Calculated properties

r²SCAN gives ScTiW<sub>2</sub>C<sub>3</sub> (space group No. 8) a plasma frequency of 4.13 eV, a √⟨v_F²⟩ of 4.55 ×10⁵ m/s, a product of electrical resistivity ρ and carrier mean free path λ of 14.1 ×10⁻¹⁶ Ω m², a smallest intraband plasma frequency of 3.14 eV, a maximum plasma energy ħω_p of 4.57 eV and a product of bulk resistivity and mean free path (ρ<sub>0λ</sub>) along the optimal axis of 11.4 ×10⁻¹⁶ Ω m².

r²SCAN predicts that BaSrBiNbO<sub>6</sub> (space group No. 16) has an average atomic basin volume of barium from Bader analysis of 23.4 Å3, an average atomic basin volume of strontium from Bader analysis of 17.2 Å3, an average atomic basin volume of bismuth from Bader analysis of 17.1 Å3, an average atomic basin volume of niobium from Bader analysis of 8.9 Å3 and an average atomic basin volume of oxygen from Bader analysis of 14.5 Å3.

r²SCAN gives TiIrZn (space group No. 164) a formation energy per atom of -0.71 eV atom⁻¹.

r²SCAN predicts that SrCu<sub>2</sub>Al<sub>9</sub> (space group No. 141) has a number of 3d electrons per copper atom in filled states of 9.7, an occupied Cu 3d band centre relative to E<sub>F</sub> of -4.27 eV, a number of 3p electrons per aluminum atom in filled states of 2.3 and an occupied Al 3p band centre relative to E<sub>F</sub> of -4.18 eV.

r²SCAN predicts that Pt<sub>3</sub>SnBi<sub>2</sub> (space group No. 63) (remark: metallic, and in good metals electrons carry most of the heat) has a ratio of bulk modulus to shear modulus of 3.56, a longitudinal wave speed c<sub>L</sub> of 3.47 km/s, a transverse sound velocity of 1.57 km/s, an average acoustic velocity of 1.77 km/s, a Debye temperature θ<sub>D</sub> of 188 K and a κ<sub>L</sub>,min of 0.47 W/mK.

r2SCAN+rVV10 gives Tl<sub>3</sub>LaNp<sub>2</sub>S<sub>6</sub> (space group No. 12) a number of 6d electrons per neptunium atom in filled states of 1.9, a number of 5f electrons per neptunium atom in filled states of 4.2, a band center ε_5f − E<sub>VBM</sub> of occupied Np states of -0.48 eV, a number of 3p electrons per sulfur atom in filled states of 4.6 and a band center ε_3p − E<sub>VBM</sub> of occupied S states of -3.02 eV.

r²SCAN gives Y<sub>6</sub>Zn<sub>23</sub>C (space group No. 225) an interband contribution to ε<sub>2</sub> at 3 eV of 18 and an interband contribution to ε<sub>2</sub> at 5 eV of 5.6.

r2SCAN+U predicts that Sr<sub>3</sub>Fe<sub>2</sub>O<sub>5</sub>Cl<sub>2</sub> (space group No. 139) has a max. atomic-sphere spin moment m<sub>s</sub> of 3.76 μB. Measurements on Sr3Fe2O5Cl2 (I4/mmm) find an ordered moment of 4.4 μB (for Fe, at a low temperature, by neutron diffraction, on a powder).

r²SCAN predicts that Ti<sub>4</sub>Ru<sub>5</sub>In (space group No. 123) has a reflectivity (450 nm) of 62 %, a reflectivity (550 nm) of 58 %, a reflectivity (633 nm) of 58 % and a reflectivity (650 nm) of 58 %.

r²SCAN predicts that LaAl<sub>12</sub> (space group No. 139) has a real part ε<sub>1</sub> of the complex permittivity for 633 nm light of -41 and an imaginary permittivity ε″ at 633 nm of 30.

HSE06 gives Cd<sub>2</sub>CoO<sub>4</sub> (space group No. 14) a largest unsigned sphere-projected magnetic moment among cobalt sites of 1.09 μB.

r²SCAN gives CaCu<sub>2</sub>AgAl<sub>2</sub> (space group No. 65) a reflectivity (450 nm) of 49 %, a reflectivity (550 nm) of 60 %, a reflectivity (633 nm) of 62 % and a reflectivity (650 nm) of 63 %.

r2SCAN+rVV10 gives Tl<sub>2</sub>SeS<sub>2</sub> (space group No. 36) an average atomic basin volume of thallium from Bader analysis of 29.5 Å3, an average atomic basin volume of selenium from Bader analysis of 24.0 Å3 and an average atomic basin volume of sulfur from Bader analysis of 25.7 Å3.

r²SCAN gives Gd3CCl3 (space group I4132) a chlorine electric field gradient (V<sub>zz</sub>) of 2.52 ×10²¹ V/m², an EFG asymmetry parameter η at the Cl site of 0.46, a Cl quadrupolar coupling magnitude of 4.98 MHz and a highest nuclear quadrupole resonance frequency of chlorine of 2.58 MHz.

r²SCAN gives CsSb<sub>4</sub>F<sub>13</sub> (space group No. 82) a formation energy per atom of -2.59 eV atom⁻¹.

r²SCAN predicts that Mg<sub>2</sub>ZrCo (space group No. 99) has a 4d-projected local density of states at the Fermi level per eV per zirconium atom of 0.83 and a 3d-projected local density of states at the Fermi level per eV per cobalt atom of 0.30.